Computed values

Q: What does G0W0 with spin-orbit coupling give for AgCdAlTe3 [Cm, #8]?
A: The calculated bandgap is 1.46 eV.

Task: estimate the DFT (r2SCAN) result for Ga2Ge2O7 [P2_1/c, #14].
Answer: calculated bandgap 3.25 eV

Task: estimate the hybrid DFT (HSE06) result for ZnSO4 [F-43m].
Answer: calculated bandgap 6.50 eV

Q: What does hybrid DFT (HSE06) give for CaCrF6 [R-3, #148]?
A: The calculated bandgap is 3.32 eV.

Q: What does hybrid DFT (HSE06) give for cubic calcium hexafluorozirconate?
A: The calculated bandgap is 9.26 eV.

Q: What does hybrid DFT (HSE06) give for MgBe2P2 [P-3m1, #164]?
A: The calculated bandgap is 1.29 eV.

Q: What does hybrid DFT (HSE06) give for ZnInAsTe [R3m, #160]?
A: The calculated bandgap is 1.02 eV.

Q: What does hybrid DFT (HSE06) give for Mn2Sn3O8 [P63mc]?
A: The calculated bandgap is 1.73 eV.

Task: estimate the GW (G0W0 from HSE06) result for Tl2Sr2O5 [Ima2, #46] (start: HSE06).
Answer: calculated bandgap 0.91 eV

Task: estimate the DFT (r2SCAN) result for Rh4InAs3 [Pm, #6].
Answer: calculated bandgap 0.00 eV

Q: What does hybrid DFT (HSE06) give for half-Heusler ScPdSb [F-43m]?
A: The calculated bandgap is 0.47 eV.
Measurements on it find a band gap of 0.23 eV.

Task: estimate the DFT (r2SCAN) result for Suzuki-type Li6MgBr8 [Fm-3m].
Answer: calculated bandgap 5.57 eV

Task: estimate the hybrid DFT (HSE06) result for MgInGaTe4 [I-4, #82].
Answer: calculated bandgap 2.14 eV

Q: What does hybrid DFT (HSE06) give for FeTi2O5 [Cmcm]?
A: The calculated bandgap is 2.03 eV.

Task: estimate the hybrid DFT (HSE06) result for BaBe2(PO4)2 [P-3m1, #164].
Answer: calculated bandgap 6.85 eV

Task: estimate the hybrid DFT (HSE06) result for Ca2SbH [Cmcm, #63].
Answer: calculated bandgap 1.49 eV

Task: estimate the DFT (r2SCAN) result for PdAu3In [Cmcm].
Answer: calculated bandgap 0.00 eV

Q: What does hybrid DFT (HSE06) give for AlAsO4 (aluminium arsenate) [I-4, #82]?
A: The calculated bandgap is 6.61 eV.

Q: What does DFT (r2SCAN) give for chromium gallium carbide MAX phase [P6_3/mmc, #194] (spin polarization neglected)?
A: The calculated bandgap is 0.00 eV.
Experimentally, Cr2GaC (Cr2AlC type, P63/mmc) has a band gap of 0 eV (a metal, no gap).

Task: estimate the hybrid DFT (HSE06) result for monazite-type CaSeO4 [P21/c].
Answer: calculated bandgap 5.85 eV

Q: What does r2SCANh give for Mg2GeO4 (magnesium orthogermanate) [Fd-3m, #227]?
A: The calculated bandgap is 5.15 eV.
Experiment gives Mg2GeO4 (spinel, Fd-3m) an optical gap of 5.1 eV (film, spectroscopic ellipsometry).

Task: estimate the hybrid DFT (HSE06) result for Zn2SiO4 [I-42d].
Answer: calculated bandgap 4.74 eV
Experimentally, Zn2SiO4 (willemite, R-3) has a band gap of 5.4 eV.

Task: estimate the hybrid DFT (HSE06) result for Li5Fe5Ti2O12 [P1, #1].
Answer: calculated bandgap 1.74 eV

Task: estimate the r2SCAN+rVV10 result for urea (CH4ON2) [P-42_1m, #113].
Answer: calculated bandgap 5.50 eV
When CH4ON2 (P-421m) is measured, the optical gap is 6.18 eV (optical data).

Task: estimate the hybrid DFT (HSE06) result for Ag2MgGeS4 [I-4].
Answer: calculated bandgap 2.45 eV

Task: estimate the hybrid DFT (HSE06) result for GaSI [Pnnm].
Answer: calculated bandgap 1.92 eV

Q: What does hybrid DFT (HSE06) give for palmierite-type barium orthophosphate?
A: The calculated bandgap is 7.00 eV.

Q: What does PBE0 give for AgAlSiO4 [P63]?
A: The calculated bandgap is 4.66 eV.

Q: What does r2SCAN+rVV10 give for GaSiAs [Imm2, #44]?
A: The calculated bandgap is 1.13 eV.

Q: What does DFT (r2SCAN) give for Ba3AlP3 [Cmce, #64]?
A: The calculated bandgap is 0.98 eV.

Task: estimate the hybrid DFT (HSE06) result for YMgIn [P-62m].
Answer: calculated bandgap 0.00 eV

Task: estimate the hybrid DFT (HSE06) result for rock-salt GaP [Fm-3m].
Answer: calculated bandgap 0.00 eV
As measured, GaP (F-43m) has a band gap of 2.26 eV (approximate).